Computed values

Crystal  Space group  System  Functional  Remark  Calculated E_g [eV]  lab value
BaClF5Si  No. 107  -  HSE06  -  6.8  -
AlAs3CdGeInSb  No. 1  -  HSE06  -  0.8  -
ordered BeS0.5Se0.5  No. 115  (100) biaxial strain, ε_∥ = +2%, ε_⊥ = 0  SCAN  -  2.9  -
diamond (carbon)  -  under uniaxial strain of +2.4% in the [111] direction  HSE12s  -  5.3  unstrained C (diamond, Fd-3m): band gap 5.5 eV
HfN4V3  No. 25  -  HSE06  -  0.0  -
CoMnRuSn  No. 47  -  HSEsol  -  0.0  -
AlNO4  No. 82  -  HSE06@PBE  -  8.1  -
Ga7N3P2Sb2  No. 160  -  HISS  -  0.0  -
CsInO4RbTl  No. 10  -  LDA (VWN)  -  1.2  -
BiBrCa4Te2  No. 139  under 0.5 GPa pressure  PBEsol0  -  2.3  -
Al2Fe7  No. 164  -  HSE06  -  0.0  -
MoB3  R-3m  -  HSE12s  -  0.0  -
P5Ta3  No. 63  (010) biaxial strain, ε_∥ = +3%, ε_⊥ = 0  HISS+SOC  -  0.0  -
Rh2ZnAl  Fm-3m  +2% uniaxial strain along [001]  HSE06  -  0.0  -
In3Rh2  No. 164  under uniaxial strain of -0.8% in the [0001] direction  SCAN  -  0.0  -
FeGe3Rh4  No. 123  at the lattice parameters of FeCo4Ge3  HSE06  -  0.0  -
Ag2HgGeSSe3  Cm  +1% biaxial strain in the (001) plane, other dimensions held  HSE06  -  0.7  -
CMoV  No. 157  -  HSE06  -  0.0  CMoV (hexagonal): band gap 0 eV (a metal, no gap)
Ca3WO6 (tricalcium tungstate)  No. 14  biaxial ε_∥ = +2.4%, (100) plane  HSE06  -  4.7  unstrained Ca3WO6 (P21/c): band gap 3.6 eV (powder, diffuse reflectance)
Al4IrPt4Rh  No. 12  -  TM  -  0.0  -
Co4Al4SiGe  C2/m  -  HSE06  -  0.0  -
MgZr2Al  P4/mmm  -  HSE06  -  0.0  -
AgPdZn  No. 107  -  HSE12s  doubtful: it relaxed to a cell whose proportions differ from the given one's by over 8%  0.0  -
GeO8SiSn2  No. 12  -  mBJ  -  3.3  -